DFT results

Ca7BaTe8F48 [I4mm] by r²SCAN0 => average volume per atom 20.1 Å3/atom
La2SrO4 [R-3m] by r²SCAN+U => shear modulus G 41 GPa, elastic modulus (E) 109 GPa
(0 0 1) Cu49Ni2Ge6 surface [C2/m] by RPBE => DFT-RPBE adsorption energy E_ads of H -0.18 eV, ΔE_ads(OH) at the RPBE level -0.08 eV, ΔE_H* − ΔE_OH* from RPBE -0.10 eV
SnCaF6 [P4_2/mcm] by r²SCAN+rVV10 => vertical energy gap from the conduction band edge to the next band up 1.16 eV, minimum splitting between the top two valence bands near the VBM 0.00 eV, effective hole mass m_h* along the direction of smallest mass 1.67 m0, maximum eigenvalue of the hole effective-mass tensor 9.88 m0, energy separation between the VBM and the opposite-spin valence band edge 0.00 eV, energy separation to the next band at the valence band maximum 0.05 eV
NaSc6OsI12 [R-3] by DFT-r2SCAN => average volume per atom 34.7 Å3/atom
VLi2O3 [C2/m] by r²SCAN+U => shear modulus G 81 GPa, elastic modulus (E) 198 GPa
TlFe(CO3)(TeO3) [P1], (102) surface by r²SCAN+U+rVV10 (remark: perhaps lowered by a distortion) => surface energy γ 0.44 J m⁻²
KBaN2H3 [P2_1/m] by G₀W₀@r²SCAN (with r²SCAN's spin-orbit coupling added) => calculated direct bandgap E_g,dir (G0W0 with SOC) 2.93 eV, calculated G₀W₀+SOC gap difference E_g(direct) − E_g(fundamental) 0.00 eV
TiMgS2 [P6_3/mmc] by DFT-r2SCAN => ΔH_f -1.53 eV atom⁻¹
Nb3AgTl4O14 [R-3m] by DFT-HSE06 => calculated bandgap energy 1.23 eV
AgY2KO4 [P-3m1] by DFT-r2SCAN => calculated bandgap energy 3.34 eV
Mg38TeSe31S6 [P-6] by DFT-r2SCAN => crystal density 3.98 g/cm³, decomposition energy (negative if stable) 35 meV per atom, cohesion energy 3.61 eV atom⁻¹
Co4Zr3Si4 [Immm] by DFT (LDA) => magnetization M 0.00 μB per atom
Cs5Ba4Nb4O16 [Cmmm] by r²SCAN+rVV10 => crystal density 5.39 g/cm³, decomposition energy (negative if stable) 54 meV per atom, cohesion energy 5.73 eV atom⁻¹, total DOS at the Fermi energy 0.09 per eV per atom
GaNaTe2 [I4/mcm] by DFT-HSE06 => calculated smallest valence-to-conduction band separation at the same k-point 1.10 eV, calculated band gap in the presence of spin-orbit coupling 0.83 eV
MnFeCo2Al4 [R-3m] by DFT-r2SCAN => calculated bandgap energy 0.00 eV
Nb9K4O16 [Fmm2] by DFT-r2SCAN => crystal density 5.24 g/cm³, decomposition energy (negative if stable) 29 meV per atom, cohesion energy 6.19 eV atom⁻¹, total DOS at the Fermi energy 0.17 per eV per atom
Ag2BaSiS4 [I-42m] by DFT-r2SCAN => calculated smallest valence-to-conduction band separation at the same k-point 1.97 eV, calculated band gap in the presence of spin-orbit coupling 1.41 eV [experiment: smallest direct gap 2.7 eV (powder, diffuse reflectance), band gap 2.2 eV (tetragonal)]
(11-21) Ni6Si2B surface [P-62m] by RPBE => DFT-RPBE adsorption energy E_ads of C 2.13 eV
La27As26I [Pm-3m] by r²SCAN+rVV10 => average volume per atom 26.0 Å3/atom
Ru2TaSc [Fm-3m] by DFT-r2SCAN => crystal density 11.22 g/cm³, decomposition energy (negative if stable) -58 meV per atom, cohesion energy 6.82 eV atom⁻¹, total DOS at the Fermi energy 0.10 per eV per atom
realgar (tetraarsenic tetrasulfide) by DFT-HSE06 => calculated smallest valence-to-conduction band separation at the same k-point 2.35 eV
(0 0 1) IrZr surface [Pmma] by DFT-r2SCAN => surface energy γ 1.72 J m⁻²
YAgSn2 [P4/mmm], (211) surface by DFT-r2SCAN => surface energy γ 0.77 J m⁻²